Calculated properties

When ordered In0.75Ga0.25S [Cm] is calculated with PBE+D3 (remark: doubtful: it includes the strain energy of another functional's geometry), the ΔHf is -0.6 eV atom⁻¹. When the lead titanium ruthenium oxide Pb2TiRuO6 [I4/m] (uniaxial [001] strain of -1.6%) is calculated with r2SCAN, the D(E) averaged from about 0.2 eV below to about 0.2 eV above EF is 0.237 states/eV per atom, the spin polarization P close to the Fermi level is -100 %, the maximum atom-resolved spin moment is 1.094 μ_B, the strain energy is 2.212 meV/atom and the applied uniaxial stress (σ > 0 for tension) is -3.695 GPa. We ran SevenNet-0 (machine-learned potential) on C2MoReSe2 [P2/m] (remark: doubtful: it relaxed to a cell whose proportions differ from the given one's by over 8%) and found that its bulk modulus is 153 GPa. When a sheet of GeSb4SnTe8 is calculated with PBE, the IP is 4.6 eV. When the tin lead bromide SnPb3Br8 [P-6m2] is calculated with LDA, the ΔHf is -1.0 eV atom⁻¹. When the Mg-Lu-Pd-Zn compound MgLu4Pd2Zn [R-3m] (ε_biax = +2.4% in the (0001) plane) is calculated with WC, the D(E) averaged from about 0.2 eV below to about 0.2 eV above EF is 0.561 states/eV per atom. When Sn2Cu [Fm-3m] is calculated with PET-OMat-S (machine-learned potential), the isotropic shear modulus μ (Hill approximation) is 16.33 GPa, the Young's modulus (Voigt–Reuss–Hill average) is 45.23 GPa, the stiffness matrix element C11 is 104.4 GPa, the stiffness matrix element C12 is 46.31 GPa, the stiffness matrix element C44 is 10.87 GPa and the νH is 0.385. When the titanium tantalum niobium carbide TiTaNbC3 [P-3m1] (P-3m1 ordering, 0% unlike pairs) is calculated with rev-vdW-DF2, the ΔHf is -0.7 eV atom⁻¹. We ran SevenNet-l3i5 (machine-learned potential) on ordered Sn0.5Ge0.4Si0.1 [R3m] and found that its ΔHf is 0.1 eV atom⁻¹. We ran MACE-MPA-0 (machine-learned potential) on ScPb2AsO6 [Fm-3m] and found that its cell volume per atom is 13 Å³ per atom. When LaPdSn [F-43m] is calculated with r2SCAN, the cell volume per atom is 27 Å³ per atom. We ran AM05 on lanthanum scandium oxide [P3m1] (remark: doubtful: the cell is unstable against strain in DFT) and found that its stiffness matrix element C11 is 193.2 GPa, its stiffness matrix element C12 is 147.3 GPa, its stiffness matrix element C13 is 74.93 GPa, its stiffness matrix element C33 is 128.2 GPa and its stiffness matrix element C44 is 62.54 GPa. When the Au-Ga compound AuGa [Cmmm] is calculated with PET-OMat-S (machine-learned potential), the ΔHf is -0.1 eV atom⁻¹. When the Pt-Ga compound Pt5Ga3 [Cmmm] is calculated with PBE, the cell volume per atom is 15 Å³ per atom. Measurements on it find a volume of 14.74 Å³/atom (diffraction). We ran HSE06@PBE on the barium calcium tungsten sulfide Ba2CaWS6 [I4/m] ((001) biaxial strain, ε∥ = -3%, ε⊥ = 0) (remark: doubtful: the step to a band edge, which was taken from another method's bands, may not hold here) and found that its theoretical band-gap energy is 1.0 eV. We ran PBE on the yttrium scandium indium nitride Y2Sc4InN7 [R3m] and found that its a-axis lattice constant is 3.305 Å, its unit-cell parameter c is 56.16 Å, its mass density is 5.350 g/cc, its mean distance to the closest neighbouring atom is 2.316 Å, its shortest N–neighbor distance in the first coordination shell is 2.265 Å and its maximum first-shell bond length around nitrogen is 2.405 Å. When the Fe-Ni compound Fe3Ni2 [C2/m] (ε_biax = -1.2% in the (100) plane) is calculated with PBEsol, the a-axis lattice constant is 11.61 Å, the unit cell dimension b is 3.925 Å, the unit-cell parameter c is 2.392 Å, the mass density is 8.754 g/cc, the mean distance to the closest neighbouring atom is 2.392 Å and the shortest Ni–neighbor distance in the first coordination shell is 2.392 Å. We ran PBE on cubic zinc monosulfide (ε_biax = +0.5% in the (001) plane) and found that its cell volume per atom is 21 Å³ per atom. Measurements on unstrained ZnS (F-43m) find a volume of 19.78 Å³/atom (diffraction). We ran PBEsol on the manganese zinc oxide MnZnO2 [Cm] and found that its ΔHf is -1.4 eV atom⁻¹. We ran PBE+D3(BJ) on dicesium selenide [P63/mmc] and found that its ΔHf is -1.3 eV atom⁻¹. We ran PBE on the yttrium lutetium tantalum oxide YLuTa2O8 [C2] and found that its theoretical smallest direct gap is 4.192 eV. When C4PbSi3 [Cm] is calculated with HSE06@PBE, the theoretical smallest direct gap is 2.505 eV. We ran rigid-ion Morse (force field) on the barium zirconium titanium oxide Ba3ZrTi2O9 [Cmmm] (uniaxial [100] strain of -3%) and found that its strain energy is 10.42 meV/atom and its applied uniaxial stress (σ > 0 for tension) is -8.416 GPa. When ordered Sn0.5Si0.5O2 [Cc] is calculated with PBE, the electron effective mass m* is 0.59 m0. We ran rVV10 on Cd3S2SeSn3Te3 [Cm] (using the Sn3Ge3SeS2Te3 cell parameters) and found that its theoretical band-gap energy is 0.0 eV. When ordered Hg0.5Zn0.5Se [P3m1] (P3m1 ordering, 12% unlike pairs) is calculated with PET-OMAD-S+D3(BJ) (machine-learned potential), the cell volume per atom is 25 Å³ per atom. We ran AM05 on the lanthanum yttrium oxide La5YO9 [P3m1] and found that its ΔHf is -3.5 eV atom⁻¹. When the hafnium tin sulfide HfSn3S8 [R-3m] (uniaxial [1-100] strain of -0.5%) is calculated with PET-OMat-S+D3(BJ) (machine-learned potential), the strain energy is 0.105 meV/atom and the applied uniaxial stress (σ > 0 for tension) is -0.322 GPa. When the lutetium aluminum niobium oxide Lu4AlNbO10 [Cc] is calculated with HSEsol, the theoretical smallest direct gap is 5.027 eV. When B2NP [R3m] (ε_biax = +1% in the (0001) plane) is calculated with GFN1-xTB (tight binding), the lowest zone-center optical phonon frequency (negative if imaginary) is 281.1 cm⁻¹. When HgSeSnTe [R3m] is calculated with vdW-DF-cx, the D(E) averaged from about 0.2 eV below to about 0.2 eV above EF is 0.430 states/eV per atom and the mean magnitude of the group velocity on the Fermi surface is 6.928 10⁵ m/s. We ran GFN1-xTB (tight binding) on Mo3S6Se2W [P-6m2] (uniaxial [11-20] strain of +1.5%) and found that its cell volume per atom is 18 Å³ per atom.